Simulation summary

B2 GaRu / revPBE / average volume per atom: 14.1 Å^3/atom; vs observed: volume 13.64 Å³/atom (diffraction)
ordered Cd₀.₅Hg₀.₅Se (P3m1) / DFT-LDA / average volume per atom: 27.9 Å^3/atom
fluorite-type NiSi₂, uniaxial strain ε = -1.2% along [001] / RPBE / average volume per atom: 13.6 Å^3/atom; vs observed: unstrained NiSi2 (Fm-3m): volume 13.17 Å³/atom (diffraction)
ordered Sc₀.₇₅In₀.₂₅N (Pm3̄m) / DFT (PBE) / average volume per atom: 12.0 Å^3/atom
2H delafossite CuYO₂, pressure: 9 GPa / DFT-LDA / average volume per atom: 13.8 Å^3/atom
GaB₃N₂P₂ (Imm2) / PBE+D3(BJ) / average volume per atom: 14.2 Å^3/atom
lanthanum platinum antimonide (La₃Pt₃Sb₄) (I4̄3d) / DFT (PBEsol) / average volume per atom: 24.4 Å^3/atom
NbZr3Si4 (Pmmm) / PET-OMat-S (machine-learned potential) / average volume per atom: 17.6 Å^3/atom
aluminum gallium oxide (AlGaO₃) (Cm) / SevenNet-0 (machine-learned potential) / average volume per atom: 14.2 Å^3/atom
Sc2Ag5Al (R-3m), -2% uniaxial strain along [11-20] / DFT (PBE) / average volume per atom: 18.3 Å^3/atom
SnTiO2 (P-6) / SevenNet-l3i5 (machine-learned potential) / average volume per atom: 14.6 Å^3/atom
NbW₂ intermetallic (Fmmm), biaxial ε_∥ = +2.4%, (001) plane / MACE-MPA-0 (machine-learned potential) / average volume per atom: 17.1 Å^3/atom